{"formula": "Ca3Ni2Be2P4 (calcium nickel beryllium phosphide)", "sg": "P-3m1", "xc": "DFT-r2SCAN", "formation energy per atom [eV per atom]": -0.95}
{"formula": "(PH3Cl)(ICl2)", "sg": "P1", "xc": "r²SCAN+D4", "atomic volume [Å3/atom]": 21.0}
{"formula": "Li2CrSb (lithium chromium antimonide)", "sg": "I4/mmm", "xc": "DFT-PBE", "D_calc [g/cm^3]": 4.37, "cohesion energy [eV per atom]": 2.59, "DOS(EF) [per eV per atom]": 0.20}
{"formula": "Li4TiS4 (lithium titanium sulfide)", "sg": "I-42m", "case": "ion: Li, by: vacancy", "xc": "the learned potential PET-MAD (on structures that it relaxed and DFT didn't)", "Em for Li vacancy migration (ML potential) [eV]": 0.24, "Em(V_Li) for 3D percolation (MLIP) [eV]": 0.36}
{"formula": "Bi2Th5S13 (bismuth thorium sulfide)", "sg": "R-3m", "xc": "r²SCAN+rVV10", "net magnetization [μ_B/atom]": 0.00}
{"formula": "Cu(OH)F", "sg": "Pna21", "xc": "a study of an altermagnet's splitting in HSE06 (with r²SCAN's k-mesh correction)", "mean AM spin splitting at the HSE06 level [eV]": 0.013}
{"formula": "RbGdS2 (rubidium gadolinium sulfide)", "sg": "R-3m", "xc": "r²SCAN+rVV10", "formation energy per atom [eV per atom]": -2.14}
{"formula": "KCo2ScS4 (potassium cobalt scandium sulfide)", "sg": "P-3m1", "xc": "r²SCAN+rVV10", "formation energy per atom [eV per atom]": -1.21}
{"formula": "alpha-boron suboxide", "xc": "DFT-PBE", "D_calc [g/cm^3]": 2.60, "formation energy with respect to competing phases [meV per atom]": -58, "cohesion energy [eV per atom]": 6.50, "expt.": "density = 2.65 g/cm³ (B4C type, powder, calculated from cell for B12O2, X-ray density)"}
{"formula": "zinc-blende cadmium selenide", "xc": "DFT-r2SCAN", "formation energy per atom [eV per atom]": -0.77, "expt.": "CdSe (P63mc): formation enthalpy = -144.8 kJ/mol"}
{"formula": "CuMgTe2", "sg": "I-42d", "xc": "DFT-PBE", "net magnetization [μ_B/atom]": 0.00}
{"formula": "KZnSb (potassium zinc antimonide)", "sg": "P63/mmc", "xc": "r²SCAN+rVV10", "incompressibility [GPa]": 30}
{"formula": "CaNi4O8", "sg": "R-3m", "xc": "r²SCAN+U", "interstitial lithium storage capacity [mAh/g]": 129, "V_avg for Li intercalation [V]": 3.38}
{"formula": "Rb2Mn5Te6 (rubidium manganese telluride)", "sg": "Imm2", "xc": "DFT-PBE", "formation energy per atom [eV per atom]": -0.43}
{"formula": "CoRhO(PO4)", "sg": "C2/c", "xc": "DFT-r2SCAN", "net magnetization [μ_B/atom]": 0.00}
{"formula": "β-pyrochlore CsOs2O6", "xc": "DFT-r2SCAN", "D_calc [g/cm^3]": 7.73, "formation energy with respect to competing phases [meV per atom]": -44, "cohesion energy [eV per atom]": 5.13, "DOS(EF) [per eV per atom]": 0.26}
{"formula": "potassium tetrafluoroargentate(III)", "sg": "C2/m", "xc": "DFT-r2SCAN", "atomic volume [Å3/atom]": 16.9, "expt.": "KAgF4 (I4/mcm): volume = 16.46 Å³/atom (diffraction)"}
{"formula": "Cu2MnGeS4", "sg": "Pmn21", "xc": "r²SCAN+rVV10", "transport spin polarization for the optimal current direction [%]": 0.0, "maximum altermagnetic spin splitting [eV]": 0.00, "average AM spin splitting [eV]": 0.000, "E(lowest non-altermagnetic order) − E(lowest altermagnetic order) [meV per magnetic atom]": -0.9}
{"formula": "ZnSb2O6", "sg": "P42/mnm", "xc": "DFT-r2SCAN", "formation energy per atom [eV per atom]": -1.60}
{"formula": "MoBi2", "sg": "I4/mcm", "xc": "DFT-r2SCAN", "modulus of rigidity [GPa]": 30, "tensile modulus [GPa]": 81}
{"formula": "Mn2VBr6 (manganese vanadium bromide)", "sg": "Pnnm", "xc": "r²SCAN+U+rVV10", "maximum altermagnetic spin splitting [eV]": 0.17, "average AM spin splitting [eV]": 0.008, "E(lowest non-altermagnetic order) − E(lowest altermagnetic order) [meV per magnetic atom]": 3.6}
{"formula": "intermetallic LaNi2Al2", "sg": "P-3m1", "xc": "DFT-r2SCAN", "formation energy per atom [eV per atom]": -0.28}
{"formula": "intermetallic Pd2Pb15", "sg": "I4/m", "xc": "DFT-r2SCAN", "atomic volume [Å3/atom]": 29.4}
{"formula": "Mn3ScO5H", "sg": "P-3m1", "xc": "r²SCAN+rVV10", "formation energy with respect to competing phases [meV per atom]": 29}